Within PBEsol, a (010) slab of FrNa2Bi (Pmmn, No. 59) (7.6 Å thick film) is found to have an ionization potential of 2.79 eV.

The (010) surface of ZrTaC2 (Pmmn) (4.6 Å film) was studied in BLYP (remark: doubtful: it includes the strain energy of another functional's geometry), where its surface energy equals 1.25 J/m2.

Within HSE06+D3, a sheet of InGeS3 (P-31m) (2 layers) is found to have an ionization potential of 6.79 eV.

ZrV6MnFe (Cm, No. 8) was studied in HSE06 (remark: doubtful: it includes the strain energy of another functional's geometry), where its energy of mixing from ZrV6Mn2 and ZrV6Fe2 in the C2/m structure equals -2.434 meV/atom.

Within r2SCAN, CdSnAs2 (P-4m2) is found to have a lattice constant a of 4.274 Å and a lattice constant c of 6.214 Å.

A (11-20) slab of Mg4Ag3Ge (R-3m, No. 166) (9.3 Å thick film) was studied in PBEsol, where its work function equals 3.99 eV.

Hf substituting for Sc in Sc6Si2C (Fm-3m) (1 in 24) was studied in PET-OMAD-S (machine-learned potential), where its substitution energy equals 0.30 eV.

A (101) slab of Y5PtZn4 (P4/mmm, No. 123) (13.8 Å thick film) was studied in AM05, where its density of states within about 0.2 eV of the Fermi level equals 0.995 states/eV per atom.

In the lab, VCoSi (Pnma) shows a volume of 12.23 Å³/atom (293 K, diffraction). VCoSi (R-3m, No. 166) was studied in r2SCAN, where its volume equals 13.3 Å³/atom.

A (100) slab of CdZn2SSe2 (I-4m2, No. 119) (4.0 Å thick film) was studied in HSE06, where its ionization potential equals 6.15 eV.

Within rVV10, Hf2Ta2Se2TeS5 (Cm, No. 8) is found to have a density of states within about 0.4 eV of the Fermi level of 0.412 states/eV per atom and an energy of mixing from HfTaSeTe3 and HfTaSeS3 in the Pm structure of 14.47 meV/atom.

Within r2SCAN, TaMoS4 (P1, No. 1) is found to have a density of states within about 0.4 eV of the Fermi level of 0.432 states/eV per atom.